{"formula": "Co2Ga4RuY", "sg": "R-3m", "case": "tin-on-gallium substitution (13-fold site), substitution level 1/16", "xc": "hybrid DFT (HSE06)", "density of states within about 0.4 eV of the Fermi level [states/eV per atom]": 0.326}
{"formula": "Ga5In4Zn", "sg": "P1", "xc": "hybrid DFT (HSE06)", "density of states within about 0.4 eV of the Fermi level [states/eV per atom]": 0.355}
{"formula": "GaIn2Mg5", "sg": "C2/m", "case": "neutral magnesium self-interstitial, 32-atom simulation cell", "xc": "DFT (LDA)", "density of states within about 0.4 eV of the Fermi level [states/eV per atom]": 0.344}
{"formula": "AgTlVF6", "sg": "F-43m", "xc": "DFT (PBEsol)", "density of states within about 0.4 eV of the Fermi level [states/eV per atom]": 0.467, "spin polarisation near the Fermi level [%]": 99.94, "largest spin moment on one atom [μB]": 0.783}
{"formula": "BaAg3Te3", "sg": "R-3", "xc": "DFT (r2SCAN)", "density of states within about 0.4 eV of the Fermi level [states/eV per atom]": 0.594}
{"formula": "Pt6GaGe", "sg": "I-42m", "case": "neutral Ga vacancy, 32-atom cell", "xc": "DFT (PBEsol)", "density of states within about 0.4 eV of the Fermi level [states/eV per atom]": 0.565}
{"formula": "CeC3O6H3", "sg": "R3m", "case": "neutral vacancy on the hydrogen sublattice, 26-atom simulation cell", "xc": "DFT (PBEsol)", "remark": "doubtful", "density of states within about 0.4 eV of the Fermi level [states/eV per atom]": 0.579, "spin polarisation near the Fermi level [%]": 92.00, "net spin moment of the cell [μB]": 1}
{"formula": "BaCaMg", "sg": "C2/m", "case": "lanthanum-on-calcium substitution, substitution level 1/12", "xc": "DFT (r2SCAN)", "density of states within about 0.4 eV of the Fermi level [states/eV per atom]": 1.198}
{"formula": "YPd4Au3", "sg": "Pmma", "case": "Cd substituting for Pd (site 1 of 2), 1 in 16", "xc": "hybrid DFT (HSE06)", "density of states within about 0.4 eV of the Fermi level [states/eV per atom]": 0.246}
{"formula": "Nb2Pt3S8Se2", "sg": "P-3m1", "case": "neutral vacancy on the platinum sublattice (next to 6 Se), 45-atom simulation cell", "xc": "optB88-vdW", "remark": "doubtful: the cells may differ in a second way, such as a distortion that only some of them made, so their differences needn't come from the stated change", "density of states within about 0.4 eV of the Fermi level [states/eV per atom]": 0.378}
{"formula": "La2IrPt3Ga4", "sg": "P-4m2", "xc": "BEEF-vdW", "density of states within about 0.4 eV of the Fermi level [states/eV per atom]": 0.590}
{"formula": "AlAuLa", "sg": "Imm2", "case": "neutral vacancy on the lanthanum sublattice (12-fold site), 24-atom simulation cell", "xc": "DFT (PBEsol)", "density of states within about 0.4 eV of the Fermi level [states/eV per atom]": 0.670}
{"formula": "CrIrTi2", "sg": "Fm-3m", "case": "vanadium-on-chromium substitution, x_V = 25%", "xc": "r2SCAN+SOC", "density of states within about 0.4 eV of the Fermi level [states/eV per atom]": 0.651, "net spin moment of the cell [μB]": 4.47, "largest spin moment on one atom [μB]": 1.931, "largest orbital moment on one atom, in size [μB]": 0.026}
{"formula": "MnSb2", "sg": "Pa-3", "experimental value": "MnSb2 (Pnnm): ordered moment 2.7 μB (for Mn, 4 K, powder neutron diffraction)", "xc": "hybrid DFT (HSE06)", "density of states within about 0.4 eV of the Fermi level [states/eV per atom]": 0.310, "spin polarisation near the Fermi level [%]": 7.87, "largest spin moment on one atom [μB]": 3.790}
{"formula": "FeRu2Sn3", "sg": "Imma", "xc": "MS-B86bl", "density of states within about 0.4 eV of the Fermi level [states/eV per atom]": 0.486, "spin polarisation near the Fermi level [%]": -18.98, "largest spin moment on one atom [μB]": 2.684}
{"formula": "CaCu3S3", "sg": "R-3", "case": "neutral copper-on-sulfur antisite defect, 28-atom simulation cell", "xc": "hybrid DFT (HSE06)", "density of states within about 0.4 eV of the Fermi level [states/eV per atom]": 0.412}
{"formula": "IrCo5Al2", "sg": "Amm2", "case": "neutral Co vacancy (site 2 of 3), 32-atom cell", "xc": "DFT (r2SCAN)", "remark": "doubtful: a reported test of magnetic order or of stability may not show what is said of it", "density of states within about 0.4 eV of the Fermi level [states/eV per atom]": 0.663, "spin polarisation near the Fermi level [%]": -54.16, "net spin moment of the cell [μB]": 32.69, "largest spin moment on one atom [μB]": 2.137}
{"formula": "Ag5InSn2", "sg": "I4/mmm", "case": "cadmium-on-indium substitution, substitution level 1/4", "xc": "DFT (PBEsol)", "density of states within about 0.4 eV of the Fermi level [states/eV per atom]": 0.308}
{"formula": "CoMo2Ni", "sg": "P4/mmm", "case": "neutral cobalt-on-molybdenum antisite defect, 32-atom simulation cell", "xc": "DFT (r2SCAN)", "density of states within about 0.4 eV of the Fermi level [states/eV per atom]": 0.754, "spin polarisation near the Fermi level [%]": 13.40, "net spin moment of the cell [μB]": 9.078, "largest spin moment on one atom [μB]": 1.739}
{"formula": "Al2C3Th2", "sg": "Pnnm", "xc": "DFT (r2SCAN)", "density of states within about 0.4 eV of the Fermi level [states/eV per atom]": 0.133}
{"formula": "rock-salt InP", "sg": "Fm-3m", "case": "Mg substituting for In, 1 in 16", "xc": "optB88-vdW", "density of states within about 0.4 eV of the Fermi level [states/eV per atom]": 0.523}
{"formula": "As3S4Sc8Se", "sg": "R-3m", "case": "tin-on-arsenic substitution, substitution level 1/6", "xc": "HSE12s", "density of states within about 0.4 eV of the Fermi level [states/eV per atom]": 0.336}
{"formula": "MgLa2Ni3Sb4", "sg": "P-4m2", "case": "neutral Ni vacancy (5-fold site), 30-atom cell", "xc": "DFT (r2SCAN)", "density of states within about 0.4 eV of the Fermi level [states/eV per atom]": 0.375}
{"formula": "Rh14CuAl", "sg": "P4/mmm", "case": "neutral Al-on-Rh antisite (site 4 of 5), 32-atom cell", "xc": "DFT (PBEsol)", "density of states within about 0.4 eV of the Fermi level [states/eV per atom]": 1.208}
{"formula": "FeAl6", "sg": "Cmcm", "case": "Sn substituting for Fe, 16.7% Sn", "xc": "DFT (PBEsol)", "density of states within about 0.4 eV of the Fermi level [states/eV per atom]": 0.428}
{"formula": "Mg4PtSn", "sg": "R-3m", "xc": "DFT (PBEsol)", "density of states within about 0.4 eV of the Fermi level [states/eV per atom]": 0.410, "shear modulus (Hill average) [GPa]": 18.29, "Young's modulus (Hill average) [GPa]": 49.31, "elastic constant C11 [GPa]": 82.20, "elastic constant C12 [GPa]": 40.51, "elastic constant C13 [GPa]": 43.27}
{"formula": "CCoLa2Mg", "sg": "P4/mmm", "case": "phosphorus-on-carbon substitution, substitution level 1/6", "xc": "DFT (PBEsol)", "density of states within about 0.4 eV of the Fermi level [states/eV per atom]": 0.726}
{"formula": "BaTeSe", "sg": "Imm2", "case": "neutral Ba vacancy (next to 3 Se and 4 Te), 36-atom cell", "xc": "DFT (PBEsol)", "remark": "doubtful: it relaxed to a cell whose proportions differ from the given one's by over 8%", "density of states within about 0.4 eV of the Fermi level [states/eV per atom]": 0.222}
{"formula": "HfNScZr2", "sg": "P2/m", "case": "tin-on-zirconium substitution, substitution level 1/12", "xc": "mBEEF", "density of states within about 0.4 eV of the Fermi level [states/eV per atom]": 0.864}
{"formula": "MnMoNbTa", "sg": "P4mm", "case": "chromium-on-manganese substitution, substitution level 1/8", "xc": "DFT (PBEsol)", "density of states within about 0.4 eV of the Fermi level [states/eV per atom]": 0.680}
{"formula": "hexagonal SnTi3", "case": "germanium-on-tin substitution, substitution level 1/6", "xc": "hybrid DFT (HSE06)", "density of states within about 0.4 eV of the Fermi level [states/eV per atom]": 0.743}
{"formula": "Cl2F2Tc", "sg": "Cmmm", "case": "neutral vacancy on the technetium sublattice, 30-atom simulation cell", "xc": "rVV10", "density of states within about 0.4 eV of the Fermi level [states/eV per atom]": 0.787}